Computed values

* Ca3ZnN2O [P4/mmm, No. 123]: LAK hole mass (harmonic mean over directions) 0.746 m_e
* ordered Ga0.75Al0.25N [P-43m, No. 215], +1.6% uniaxial strain along [001], other dimensions held: hybrid DFT (HSE06) computed smallest direct gap 3.486 eV; vs experiment: Ga0.75Al0.25N (alloy, P63mc): band gap 3.95 eV (film, 106 nm, 300 K, spectroscopic ellipsometry)